Simulation summary

AuNbTa2 in P4/mmm was studied in PBEsol, where its Debye temperature from elastic wave velocities equals 259.5 K.

Within HSE06, CuS2Y in P2/m is found to have a theoretical E_gap of 2.13 eV.

AlNi2Pd in P4/mmm (external pressure of 7.5 GPa) was studied in HSE12 (remark: doubtful: the cell isn't fully relaxed), where its theoretical E_gap equals 0.00 eV.

Bi4S3Te3 in Pmn21 was studied in TASK, where its theoretical direct gap Eg,dir equals 1.494 eV. As measured, Bi2Te1.5S1.5 (alloy, R-3m) has a band gap of 0.2 eV (ARPES at 10-80 K).